{"compound": "TaGaOCl4", "space_group": "C2", "method": "rVV10", "lowest zone-center optical phonon frequency (negative if imaginary) [1/cm]": 14.93}
{"compound": "LaSb2O4I", "space_group": "P4/mmm", "method": "DFT-HSE06", "calculated minimum direct band gap [eV]": 1.883}
{"compound": "C15b MgCu4Sn", "method": "rSCAN", "mean density of states in a window of roughly ±0.2 eV centred on EF [states/eV per atom]": 0.143}
{"compound": "BiSeBr (bismuth selenobromide)", "space_group": "P63mc, hexagonal", "method": "SCAN+rVV10", "E_form [eV atom⁻¹]": -0.61}
{"compound": "intermetallic Fe2NiRu5", "space_group": "I4/mmm, tetragonal", "method": "DFT-PBEsol", "average volume per atom [Å^3/atom]": 12.2}
{"compound": "GaSF", "space_group": "R3m, rhombohedral", "system": "at a pressure of 2 GPa", "method": "rVV10", "average volume per atom [Å^3/atom]": 18.5}
{"compound": "Zr3SSe5", "space_group": "P31m", "method": "GW (G0W0@HSE06)", "calculated band gap [eV]": 1.40}
{"compound": "Ba3Cd3SbAs2H3", "space_group": "R3", "method": "DFT-PBEsol", "E_form [eV atom⁻¹]": -0.67}
{"compound": "BaSi4O9", "space_group": "C2, monoclinic", "method": "DFT-PBEsol", "Debye temperature ΘD from the average sound velocity [K]": 548.8}
{"compound": "AgCuCdSnSeS3", "space_group": "P1, triclinic", "system": "+3% (010) biaxial strain", "method": "DFT-r2SCAN", "lowest zone-center optical phonon frequency (negative if imaginary) [1/cm]": 44.74}
{"compound": "LaLuCu2O2Te2", "space_group": "P4mm, tetragonal", "method": "DFT-PBEsol", "elastic tensor component C13 [GPa]": 56.70, "elastic tensor component C33 [GPa]": 96.51, "elastic tensor component C44 [GPa]": 12.24, "Hill-averaged Poisson ratio": 0.357, "longitudinal wave velocity of the polycrystalline aggregate [km s⁻¹]": 3.753}
{"compound": "cubic BaZrO3", "space_group": "Pm-3m", "system": "+1% uniaxial strain along [001]", "method": "DFT-PBEsol", "average volume per atom [Å^3/atom]": 14.7, "experiment": "unstrained BaZrO3 (Pm-3m): volume = 14.73 Å³/atom (diffraction)"}